Calculated properties

We ran r²SCAN on Ca2RuIrGe2 (Ibam) and found that its volume per atom is 20.4 Å^3/atom.
When Pd4Al3Si (R3) is calculated with r²SCAN, the volume per atom is 14.2 Å^3/atom.
When Sc2Co (I4/mcm) is measured, the volume is 19.04 Å³/atom (diffraction). When Sc2Co (I4/mmm) is calculated with r²SCAN, the volume per atom is 19.1 Å^3/atom.
We ran r²SCAN on PdAu2Al6 (Immm) and found that its volume per atom is 17.8 Å^3/atom.
We ran r2SCAN+U on Na3Ce2Cl8 (C2/m) and found that its volume per atom is 28.5 Å^3/atom.
When CuFeRh4Se8 (F-43m) is calculated with r²SCAN, the volume per atom is 19.8 Å^3/atom.
Experiment gives C6H12CuN6O10 (P-1) a volume of 9.22 Å³/atom (120 K, diffraction). We ran r2SCAN+U+rVV10 on C6H12CuN6O10 (P-1) and found that its volume per atom is 8.9 Å^3/atom.
Experimentally, C12H12N2O6 (P-1) has a volume of 9.74 Å³/atom (298 K, diffraction). We ran r2SCAN+rVV10 on C12H12N2O6 (P-1) and found that its volume per atom is 9.0 Å^3/atom.